- HfSiC2 [P3m1], +3% biaxial strain in the (0001) plane, other dimensions held: HSE06@PBE theoretical minimum vertical band gap 1.739 eV
- Pb2HfZrO6 [P4/mmm]: r2SCAN (remark: doubtful) electron band mass 0.29 mₑ
- Na2Ti2Sb2O [I4/mmm], -2.4% biaxial strain in the (001) plane: PBE theoretical bandgap energy 0.0 eV
- orthorhombic TiTa₂NbO₈ [Immm]: PBE density of states N(E) averaged over approximately EF ± 0.4 eV 0.522 states/eV per atom
- monoclinic ZrNbC [P2/m], lattice parameters set to TaNbC values: LDA theoretical bandgap energy 0.0 eV
- tetragonal KMgSb [P4/nmm], biaxially strained by -4.5% in the (001) plane: HSE06@PBE theoretical minimum vertical band gap 2.148 eV
- trigonal W₄SSe₇ [P3m1]: GFN1-xTB (tight binding) volume 19 Å³ per atom
- tetragonal Cs₃NbO₈ [I4̄2m], lattice parameters set to Rb₃NbO₈ values: r2SCAN mean nearest-neighbor separation 1.859 Å, d_avg (Cs site to first-shell neighbours) 3.055 Å
- Sn3Zn2CdS3Se3 [P31m]: r2SCAN (remark: doubtful) hole effective mass (harmonic mean over directions) 0.437 mₑ
- greenockite (CdS), biaxially strained by +1% in the (0001) plane: LDA lowest optical phonon frequency at Γ (imaginary shown as negative) 41.84 cm^-1
- trigonal Ga₄Se₃S [P3m1], biaxially strained by +2% in the (0001) plane: PBE+D3(BJ) theoretical bandgap energy 0.5 eV
- monoclinic BaNaP₆ [Cm], +3.38% [001]/[010] shear strain: r2SCAN density of states N(E) averaged over approximately EF ± 0.2 eV 0.184 states/eV per atom, strain-induced change in total energy 0.912 meV/atom, shear stress σs 0.343 GPa
- tetragonal PbCdS₂ [I4/mcm], 1.5 GPa: r2SCAN volume 22 Å³ per atom
- double perovskite Ba2FeMoO6 [Fm-3m], at 1.5 GPa: PBE net magnetic moment μ 0.4 μ_B/atom [observed: Ba2FeMoO6 (Fm-3m) at ambient pressure: saturation moment per atom 0.36 μB (powder, SQUID magnetometry)]
- hexagonal ZrCo₆Ge₃Si₃ [P6̄m2], biaxially strained by +2% in the (0001) plane: SevenNet-l3i5 (machine-learned potential) strain-induced change in total energy 10.18 meV/atom, mean in-plane stress σ∥ (positive = tensile) 6.195 GPa
- La2GeSiO7 [Cm]: r2SCAN theoretical bandgap energy 4.9 eV
- tetragonal MnFePd₆ [P4/mmm], lattice parameters set to MnFeNi₆ values: PBEsol mean nearest-neighbor separation 2.470 Å, average distance from the Pd site to its 12 nearest neighbors 2.475 Å
- AlBN2 [P-4m2], -3.6% biaxial strain in the (001) plane, other dimensions held: LDA (remark: without LO-TO splitting) highest phonon wavenumber at q = 0 (without LO–TO splitting) 1025 cm^-1
- cubic Li₆CdCl₈ [Fm3̄m]: PBE Poisson's ratio (Hill) 0.264, longitudinal sound velocity vl (polycrystalline) 4.372 km s⁻¹, transverse acoustic velocity vT in polycrystalline form 2.477 km s⁻¹, Debye temperature from elastic constants 306.9 K
- trigonal Al₈Se₇S [P3m1]: PET-MAD-S 1.6+D3(BJ) (machine-learned potential) (remark: without LO-TO splitting) highest phonon wavenumber at q = 0 (without LO–TO splitting) 456 cm^-1
- monoclinic Ge₈SSe₇ [Cm], uniaxially strained by -0.75% along [010]: rev-vdW-DF2 (remark: doubtful) hole effective mass (harmonic mean over directions) 0.400 mₑ
- hexagonal InN, biaxially strained by +1% in the (0001) plane: PBE+D3(BJ) (remark: doubtful: so small a gap may close between the k-points) theoretical bandgap energy 0.0 eV [observed: unstrained InN (wurtzite, P63mc): band gap 0.7 eV (298 K, approximate)]
- In₅GaSe₆, nanosheet: PBEsol theoretical minimum vertical band gap 1.756 eV
- orthorhombic FeCo₂Mn [Pmmm], lattice parameters set to FeCo₂Pt values: PBEsol net magnetic moment μ 2.1 μ_B/atom